| Crystal | Space group | System | Theory | Remark | Maximum zone-center phonon frequency (no LO-TO splitting) [cm^-1] | experimental value |
|---|---|---|---|---|---|---|
| cubic Li₃BaGaTe₄ | P-43m, no. 215 | - | PET-OMAD-S (machine-learned potential) | without LO-TO splitting | 346 | - |
| BN | F-43m | -2% biaxial strain in the (001) plane | DFT-PBE | without LO-TO splitting | 1072 | unstrained BN (F-43m): highest zone-centre phonon = 1054 cm⁻¹ |
| monoclinic GeHf₂N₄ | Pm, no. 6 | - | PET-OMat-S (machine-learned potential) | without LO-TO splitting | 854 | - |
| WO3 | Cmcm | +3% shear strain between [001] and [100] | MACE-MPA-0 (machine-learned potential) | without LO-TO splitting | 868 | - |
| HfWO5 | Pmn21 | - | PET-OMat-S (machine-learned potential) | without LO-TO splitting | 921 | - |
| hexagonal WSeTe | P6₃mc, no. 186 | - | rev-vdW-DF2 | without LO-TO splitting | 273 | - |
| 2H-WSe2 | P63/mmc | -2.4% uniaxial strain along [0001] | optB88-vdW | without LO-TO splitting | 297 | unstrained WSe2 (P63/mmc): highest zone-centre phonon = 310 cm⁻¹ (resonant Raman scattering) |
| Ruddlesden-Popper Ba₂SnO₄ | I4/mmm, no. 139 | -3.6% (001) biaxial strain, out-of-plane dimension fixed | DFT-PBE | without LO-TO splitting | 697 | - |
| α-quartz GeO2 | P3221 | - | DFT-PBEsol | without LO-TO splitting | 903 | highest zone-centre phonon = 960 cm⁻¹ (Raman) |
| orthorhombic Ga₃As₂Sb | Imm2, no. 44 | -3% (100) biaxial strain, out-of-plane dimension fixed | DFT-PBEsol | without LO-TO splitting | 291 | - |
| cubic BaSrPb₂O₆ | Fm-3m, no. 225 | - | MACE-MPA-0 (machine-learned potential) | without LO-TO splitting | 669 | - |
| wurtzite CdSe | - | - | Stillinger-Weber (force field) | without LO-TO splitting | 260 | - |
| tetragonal Al₂TeSe | P4/mmm, no. 123 | - | PET-MAD-S 1.6 (machine-learned potential) | without LO-TO splitting | 199 | - |
| rhombohedral Li₂SbNbO₆ | R-3, no. 148 | - | PET-MAD-S 1.6 (machine-learned potential) | without LO-TO splitting | 843 | - |
| ScBi2FeO6 | R3 | - | SevenNet-0 (machine-learned potential) | without LO-TO splitting | 597 | - |
| rhombohedral InGaPAs | R3m, no. 160 | (0001) biaxial strain, ε = +0.75% | DFT (LDA) | without LO-TO splitting | 320 | - |
| MoPt9 | P-6m2 | - | PET-MAD-S 1.6 (machine-learned potential) | without LO-TO splitting | 240 | - |
| tetragonal NiO | P4₂/mmc, no. 131 | uniaxial [100] strain of +2%, laterally clamped | rigid-ion Morse (force field) | without LO-TO splitting | 769 | unstrained NiO (R-3m): highest zone-centre phonon = 398.6 cm⁻¹ (295 K, infrared reflectivity) |
| Cd2PI | R3m | -1.5% biaxial strain in the (0001) plane | PET-OMat-S+D3(BJ) (machine-learned potential) | without LO-TO splitting | 297 | - |
| CdI2 | - | sheet, +4% biaxial strain in its plane | DFT-PBEsol | without LO-TO splitting | 134 | - |
| SnGeSi2O8 | Cmmm | - | DFT-r2SCAN | without LO-TO splitting | 892 | - |
| Zr2As2ClBr | - | sheet | DFT (LDA) | without LO-TO splitting | 280 | - |
| ZnSiO3 | C2/m | +2% uniaxial strain along [010] | DFT-PBE | without LO-TO splitting | 878 | - |
| hexagonal Cs₂Zn₃N₂Se | P6/mmm, no. 191 | - | DFT (LDA) | without LO-TO splitting | 868 | - |
| orthorhombic SrHfCo₂Ga₁₀ | Pmmm, no. 47 | - | MACE-MPA-0 (machine-learned potential) | without LO-TO splitting | 248 | - |
| monoclinic BaSc₂ZrS₄ | C2/m, no. 12 | - | MACE-MPA-0 (machine-learned potential) | without LO-TO splitting | 312 | - |
| cubic double perovskite ScPb₂SbO₆ | - | - | DFT-PBE | without LO-TO splitting | 732 | - |
| rhombohedral Li₂TaSbO₆ | R-3, no. 148 | - | SevenNet-0 (machine-learned potential) | without LO-TO splitting | 816 | - |
| tetragonal ScNbO₄ | P-4m2, no. 115 | under an applied pressure of 8 GPa | MACE-MPA-0 (machine-learned potential) | without LO-TO splitting | 652 | - |
| TiO2 | P3221 | +0.8% biaxial strain in the (0001) plane | PET-OMAD-S (machine-learned potential) | without LO-TO splitting | 962 | unstrained TiO2 (rutile, P42/mnm): highest zone-centre phonon = 826 cm⁻¹ (B2g, highest Raman-active mode) |
| monoclinic Ga₂AlPAs₂ | Pm, no. 6 | - | MACE-MPA-0 (machine-learned potential) | without LO-TO splitting | 390 | - |
| SnSiO4 | Cmmm | +6.75% shear strain between [100] and [010] | rigid-ion Morse (force field) | without LO-TO splitting | 939 | - |